Within HSE06, Sn$_2$Ge$_5$Se$_3$Te$_4$ (Cm) (+2% biaxial strain parallel to (100)) is found to have a theoretical minimum direct energy gap of 0.291 eV.
Ca4Bi2O (I4/mmm) was studied in r2SCAN+rVV10, where its theoretical bandgap energy equals 1.18 eV.
InCuSi$_2$O$_6$ (R3) (ε$_{biax}$ = +1% in the (0001) plane, all other strains zero) was studied in GW (G0W0@r2SCAN), where its theoretical bandgap energy equals 1.98 eV.
Within r2SCAN+D3(BJ), ZrSeTe (P6$_3$mc) is found to have a reflectance at 589 nm of 36.49 %, a 589 nm refractive index of 2.240, an imaginary part of the refractive index at 589 nm of 1.900, a 193 nm refractive index of 1.520 and an imaginary part of the refractive index at 193 nm of 1.673.
Within PBEsol, La$_2$SbSe (Fd$\bar{3}$m) (-1.2% biaxial strain parallel to (001)) is found to have an average DOS within approximately ±0.4 eV of the Fermi level of 0.437 states/eV per atom, a total energy per atom referenced to zero strain of 5.139 meV per atom and a mean in-plane stress (negative in compression) of -2.316 GPa.
Ba2SrO3 (C2/m) (C2/m order) was studied in HSE06, where its formation energy per atom equals -2.65 eV per atom.
Within r2SCAN, MgNi2O3 (C2/c) (remark: not the ground state) is found to have a maximum local spin moment of 1.677 μ_B and a total energy with respect to the Immm-ordered phase of 0.086 meV per atom.
Within LDA, barium vanadium sulfide (Pm$\bar{3}$m) (under 2 GPa pressure) (remark: doubtful) is found to have a magnetic moment of 0.06 μB/atom.
Sn$_7$S$_2$SeTe$_4$ (R3m) was studied in r2SCAN, where its volume per atom equals 29.6 Å^3/atom.
Within r2SCAN+rVV10, Ga$_2$MgGeO$_6$ (R$\bar{3}$) is found to have a lowest photon energy hν with α ≥ 10 μm⁻¹ of 5.196 eV, a reflectance at 589 nm of 9.229 %, a 589 nm refractive index of 1.873, an imaginary part of the refractive index at 589 nm of 0.000, a 193 nm refractive index of 2.100 and an imaginary part of the refractive index at 193 nm of 0.315.
Within WC, L10 FeNi (P4/mmm) (at 2 GPa) is found to have an average DOS within approximately ±0.2 eV of the Fermi level of 0.641 states/eV per atom, a ⟨v$_F$⟩ of 4.473 10⁵ m/s, a spin polarization near E$_F$ of -20.82 % and a maximum local spin moment of 2.495 μ_B. In the lab, FeNi (alloy, Fm-3m) at ambient pressure shows an ordered moment of 2.6 μB (for Fe, neutron diffuse scattering).
TiSnBa$_2$O$_6$ (P4/mmm) (relaxed from a Pmm2 structure) was studied in SCAN, where its volume per atom equals 13.4 Å^3/atom.
Within r2SCAN+D3(BJ), Zr3Se2Te4 (P-3m1) is found to have an average DOS within approximately ±0.2 eV of the Fermi level of 0.242 states/eV per atom.
Within PBEsol, Zn$_4$Mg$_4$S$_7$Se (P3m1) (remark: without LO-TO splitting) is found to have a highest phonon wavenumber at q = 0 (without LO–TO splitting) of 406 cm^-1.
PtZr$_2$S$_4$Se$_2$ (Cm) was studied in r2SCAN+D3(BJ), where its ⟨d$_{NN}$⟩ (Pt site, 6-fold coordination) equals 2.489 Å.
Within PBEsol, Zn$_2$TlRbP$_2$ (P$\bar{3}$m1) is found to have a volume per atom of 24.1 Å^3/atom.